First-principles data

Q: What does GGA-PBE give for Sn2PbBaO6 [Pmm2]?
A: The cell volume per atom is 15 Å^3/atom.

Q: What does MACE-MPA-0 (machine-learned potential) give for In2MnSr [I4/mmm] (remark: not the ground state)?
A: The softest optical mode frequency at q = 0 (negative if unstable) is 14.02 cm-1.

Task: estimate the PBE+D3(BJ) result for BiSbSe3 [Cm].
Answer: cell volume per atom 27 Å^3/atom

Q: What does GGA-PBE give for Al6CuRu2 [C2/m] (at p = 10 GPa)?
A: The longest Ru bond length in the first coordination shell is 3.161 Å and the ΔV/V is -6.038 %.

Task: estimate the GGA-PBE result for MnLi2Cl4 [Cmmm] (at the lattice parameters of Li2CoCl4).
Answer: net magnetization 0.7 Bohr magnetons per atom

Q: What does r²SCAN give for Ta5NbC6 [C2/m]?
A: The lattice parameter a is 10.48 Å, the b is 3.165 Å, the length of lattice vector c is 8.921 Å, the crystallographic density D_x is 13.26 g/cm^3, the mean nearest-neighbour (NN) spacing is 2.223 Å and the β (conventional cell) is 115.1 degrees.

Task: estimate the GGA-PBEsol result for orthorhombic tridymite (SiO2) [C222_1] (-1% biaxial strain parallel to (001)).
Answer: lattice parameter a 4.951 Å, b 8.786 Å, length of lattice vector c 8.321 Å, crystallographic density D_x 2.205 g/cm^3, mean nearest-neighbour (NN) spacing 1.615 Å and shortest O–X distance (X in the first shell) 1.610 Å
As measured, SiO2 (C2221) has a = 5.034, b = 8.755, c = 8.212 Å (diffraction, on the paper's own axes). As measured, unstrained SiO2 (α-tridymite, C2221) has a density of 2.26 g/cm³.

Task: estimate the r²SCAN result for a sheet of In2Ga2SSe3 (remark: doubtful).
Answer: IP 6.4 eV

Q: What does GGA-PBEsol give for LaInO3 [R-3c]?
A: The heat of formation is -2.6 eV/atom.

Q: What does HSE give for Na5MnO5 [C2/c] (spins ferromagnetic)?
A: The calculated energy gap is 2.2 eV.

Task: estimate the rVV10 result for ordered AlAs0.5Sb0.5 [R3m] (+2% biaxial strain parallel to (11-20)).
Answer: elastic strain energy 7.585 meV/atom and mean biaxial stress (tension positive) 2.192 GPa

Q: What does r²SCAN give for Ge2ZrHfO6 [P4/mmm]?
A: The cell volume per atom is 14 Å^3/atom.

Q: What does GGA-PBE give for Ba2ZrTiO6 [P4/mmm] (-1% uniaxial strain along [001])?
A: The cell volume per atom is 14 Å^3/atom.

Q: What does r²SCAN give for PdCo3 [Imm2] (-1% axial strain in the [100] direction)?
A: The net magnetization is 1.5 Bohr magnetons per atom.

Task: estimate the HSE06@PBE result for Zn2SSe [P3m1].
Answer: calculated energy gap 2.6 eV

Task: estimate the GGA-PBEsol result for TiHfSr2O6 [P4/mmm] (at p = 2.5 GPa).
Answer: cell volume per atom 13 Å^3/atom

Task: estimate the GGA-PBE result for Nb2Li16N8O [R-3].
Answer: calculated energy gap 3.5 eV

Q: What does LDA give for Cd3PbSe4 [Cm] (-1.2% biaxial strain parallel to (100))?
A: The cell volume per atom is 27 Å^3/atom.

Task: estimate the r²SCAN result for La2FeScO6 [P4/mmm] (at 5 GPa).
Answer: net magnetization 0.4 Bohr magnetons per atom

Q: What does CHGNet 0.3.0 (machine-learned potential) give for Ni5AgIn6 [Pmmm]?
A: The cell volume per atom is 18 Å^3/atom.

Task: estimate the LDA result for Ga10Co2ScY [Pmmm].
Answer: density of states within about 0.4 eV of the Fermi energy 0.300 states/eV per atom

Task: estimate the GGA-PBEsol result for YAlO3 [R32] (+2% biaxial strain in the (0001) plane).
Answer: calculated min. direct gap 3.812 eV

Task: estimate the revPBE result for 10H-SiC [P3m1] (+2% axial strain in the [1-100] direction).
Answer: calculated min. direct gap 3.051 eV
In the lab, unstrained SiC (3C, F-43m) shows a smallest direct gap of 6.0 eV (298 K).

Q: What does LDA give for Sn2Ag5Zr [Pmm2] (-2% biaxial strain parallel to (100))?
A: The cell volume per atom is 18 Å^3/atom.

Task: estimate the GGA-PBEsol result for NiMo [P4/mmm].
Answer: heat of formation 0.0 eV/atom

Q: What does bond-order (force field) give for zinc-blende GaAs [F-43m] (+3% uniaxial strain along [110]) (remark: without LO-TO splitting)?
A: The top zone-centre optical mode is 301 cm-1.
As measured, unstrained GaAs (F-43m) has a highest zone-centre phonon of 268.2 cm⁻¹ (far-infrared ellipsometry).

Q: What does GGA-PBE give for Hf2PbCaO6 [P4/mmm] (remark: doubtful)?
A: The harmonic average of the effective mass of holes over crystal directions is 1.932 m_0.

Q: What does AM05 give for HfLi8O6 [R-3] (-1.5% biaxial strain parallel to (0001))?
A: The calculated min. direct gap is 5.824 eV.

Task: estimate the GGA-PBE result for NaC [I4_1/acd] (+1.5% biaxial strain parallel to (001)).
Answer: strain perpendicular to the (001) plane -0.838 %

Task: estimate the BLYP result for WHfN2 [P-3m1] (+1% biaxial strain parallel to (10-10)).
Answer: density of states within about 0.2 eV of the Fermi energy 0.218 states/eV per atom and average electron speed at the Fermi level 4.136 10⁵ m/s

Task: estimate the AM05 result for Y2Al3N5 [R-3m] (on the lattice of Y2Sc3N5).
Answer: calculated min. direct gap 1.794 eV

Q: What does PET-OMat-S (machine-learned potential) give for TaLaBa2O6 [R-3]?
A: The cell volume per atom is 17 Å^3/atom.